Simulation summary

Task: estimate the GGA-PBEsol result for Al₃Ni₅ (Cmmm) (-2% biaxial strain in the (001) plane).
Answer: longest distance from Ni to its first shell of neighbours 2.842 Å and strain normal to the (001) plane 1.895 %

Task: estimate the PET-OMAD-S (machine-learned potential) result for AlTaScAs (Pmmn).
Answer: volume 18.8 Å³/atom

Q: What does r2SCAN meta-GGA give for B2 ZnY (at 6 GPa)?
A: The volume is 20.9 Å³/atom.
In the lab, ZnY (Pm-3m) at ambient pressure shows a volume of 22.90 Å³/atom (diffraction).

Task: estimate the r2SCAN meta-GGA result for RuCo3GeSi3 (R3).
Answer: net magnetic moment 0.15 μB/atom